First-principles data

[LDA] Pd2Fe7 (space group P-31m): net spin moment = 2.15 μB/atom
[PET-OMAD-S (machine-learned potential)] ScAu5 (space group P4/mmm): elastic modulus C44 = 41.92 GPa, Poisson's ratio from the Hill-averaged bulk and shear moduli = 0.398
[BLYP] wurtzite magnesium selenide: computed energy gap = 2.59 eV; vs experiment: MgSe (zinc blende, F-43m): band gap 4.05 eV (300 K)
[PBEsol] YFe2P2 (space group I4/mmm): heat of formation = -1.15 eV atom⁻¹
[PET-MAD-S 1.6 (machine-learned potential)] LaYPtPd (space group Amm2): lowest q = 0 optical phonon frequency ν_opt (minus sign if imaginary) = 64.13 cm-1
[PBEsol] ZnGePAs (space group Cc): bulk modulus B = 76 GPa
[mTASK] Sb2Se2Te (space group R-3m), +4.5% [11-20]/[0001] shear strain: computed energy gap = 0.95 eV
[r2SCAN] Au5In (space group P-62m): D(E) averaged from about 0.2 eV below to about 0.2 eV above E_F = 0.292 states/eV per atom, orientationally averaged unscreened plasma frequency = 7.833 eV, ħω_p,ab = 7.332 eV, Drude plasma energy ħω_p along the c axis = 8.750 eV, ⟨ρλ⟩ (orientational average) = 10.30 10⁻¹⁶ Ω m², ab-plane ρ × λ = 11.37 10⁻¹⁶ Ω m²
[optB88-vdW] YSc5N6 (space group P-3m1) (remark: doubtful: it includes the strain energy of another functional's geometry): heat of formation = -2.21 eV atom⁻¹
[r2SCAN] orthorhombic Cu2GeSe3 (space group Imm2), +1% biaxial strain in the (010) plane: maximum first-shell bond length around selenium = 2.519 Å, strain perpendicular to the (010) plane = -0.712 %
[ωB97X] K5CuSbAs (space group R3m): computed energy gap = 5.15 eV
[revTPSS] VNb2N3 (space group Cm), cell parameters taken from TaNb2N3: D(E) averaged from about 0.2 eV below to about 0.2 eV above E_F = 0.141 states/eV per atom
[r2SCAN] Co2Al2Si (space group P-3m1), +1% [0001] uniaxial strain: mean transverse normal strain = -0.200 %
[r2SCAN] half-Heusler HfIrSb: heat of formation = -1.07 eV atom⁻¹
[PET-OMAD-S (machine-learned potential)] BaCaCd2Ag2 (space group P-3m1) (remark: without LO-TO splitting): ω_max(Γ) = 168 cm-1
[PBEsol] V3In (space group Pm-3n) (remark: doubtful: the cell is unstable against strain in DFT): elastic modulus C11 = 195.5 GPa, elastic modulus C12 = 148.4 GPa, elastic modulus C44 = -16.72 GPa
[PET-OMat-S+D3(BJ) (machine-learned potential)] NbRuP (space group F-43m): bulk modulus B = 210 GPa
[SevenNet-l3i5 (machine-learned potential)] L12 TiPd3 (space group Pm-3m), +1.5% biaxial (111) strain at constant perpendicular cell length: lowest q = 0 optical phonon frequency ν_opt (minus sign if imaginary) = -48.94 cm-1
[r2SCAN] Ag2CdSiSe3Te (space group Cm), under biaxial strain of +1.5% in the (100) plane: computed energy gap = 0.63 eV
[r2SCAN] anatase titania, +1.5% [100]/[001] shear strain (remark: without LO-TO splitting): ω_max(Γ) = 631 cm-1; vs experiment: unstrained TiO2 (anatase, I41/amd): highest zone-centre phonon 639 cm⁻¹ (powder, Raman)
[HSE06] MgSnPAs (space group R3m): heat of formation = -0.35 eV atom⁻¹
[BLYP] Li4Se3S (space group P3m1) (remark: without LO-TO splitting): ω_max(Γ) = 308 cm-1
[PBEsol] Ca2Zn3La (space group P4/mmm): D(E) averaged from about 0.2 eV below to about 0.2 eV above E_F = 0.816 states/eV per atom, orientationally averaged unscreened plasma frequency = 3.970 eV, ħω_p,ab = 4.333 eV, Drude plasma energy ħω_p along the c axis = 3.119 eV, ⟨ρλ⟩ (orientational average) = 14.49 10⁻¹⁶ Ω m², ab-plane ρ × λ = 12.22 10⁻¹⁶ Ω m²
[MACE-MPA-0+D3(BJ) (machine-learned potential)] stannite Cu2HgGeS4 (space group I-42m), +2.25% shear strain between [001] and [110]: lowest q = 0 optical phonon frequency ν_opt (minus sign if imaginary) = 35.92 cm-1
[DSH] CaWS4 (space group I4_1/a): computed energy gap = 2.01 eV
[HISS] InZr3 (space group I4/mmm): computed energy gap = 0.00 eV
[PBEsol] ScV2N2 (space group Immm): longitudinal acoustic velocity (polycrystalline average) = 8.547 km s⁻¹, polycrystalline shear wave velocity = 5.012 km s⁻¹, θ_D from the mean sound velocity = 740.1 K
[HSE06] Hg2GeSiBi4 (space group I-4): computed energy gap = 0.00 eV
[HSE06] SrIn4 (space group I4/mmm), cell parameters taken from KIn4: D(E) averaged from about 0.2 eV below to about 0.2 eV above E_F = 0.255 states/eV per atom
[r²SCAN+D3(BJ)-ATM] Zn2Hg2SSe2Te (space group Pmm2): Hg4SSe2Te–Zn4SSe2Te mixing energy (Pmm2 endmembers as reference) = 19.29 meV per atom
[r²SCAN+D3(BJ)] Al4Si4AsP3 (space group Cm): harmonic average of the effective mass of holes over crystal directions = 0.287 m0, AlSiP–AlSiAs mixing energy (P3m1 endmembers as reference) = 0.274 meV per atom
[r²SCAN+rVV10] CdNiC2O6 (space group R-3), under biaxial strain of -2% in the (0001) plane: net spin moment = 0.20 μB/atom